crystal, space group, system, measured, functional, remark, calculated band gap [eV]
Ni5Cu7, "Cmmm, #65", -, -, HSE12s, -, 0.00
Sr2HfNbSe6, "P4/mmm, #123", -, -, DFT (PBEsol), -, 0.00
Cu2CdGeTe4, "I-42m, #121", uniaxially strained by +1% along [001], -, B1WC, -, 0.65
Y4SnAsS2, "P2/m, #10", -, -, HSE03, -, 0.00
Cd6Co, "R-3, #148", -, -, hybrid DFT (HSE06), -, 0.00
Cs2LiRhF6, Fm-3m, -, -, hybrid DFT (HSE06), -, 4.37
CoPd2PtS6, "R-3, #148", constrained to the CoPd2PtSe6 lattice, -, hybrid DFT (HSE06), -, 0.00
KrF2, "Fm-3m, #225", at 4 GPa, -, HSEsol+SOC, "doubtful: a missing or small moment may come from starting with too little spin, or none", 0.00
Pt2ZnGe2, "P-3m1, #164", at 4 GPa, -, hybrid DFT (HSE06), -, 0.00
Rb2NaTa3O9, "P-3m1, #164", -, -, DFT (LDA), -, 2.05
Ca3V2O8, "C2/m, #12", uniaxially strained by -1.5% along [010], "unstrained Ca3V2O8 (R3c): band gap = 3.55 eV (powder, UV-vis diffuse reflectance)", DFT (PBEsol), -, 3.39
WRe2S6, P-6m2, -, -, r2SCAN+D3(BJ), -, 0.00
BaBiSbO6, "P312, #149", constrained to the BaBiAsO6 lattice, -, hybrid DFT (HSE06), -, 4.02
BaNa2GeSSe3, "Cm, #8", "biaxial ε∥ = +2%, (001) plane", -, LMBJ, -, 2.72
ZrTi2MoZn2, "Cmmm, #65", "+3% strain along [001], no Poisson relaxation", -, HSE12s, -, 0.00
TaCoSi, "P4/nmm, #129", -, -, TASK, -, 0.00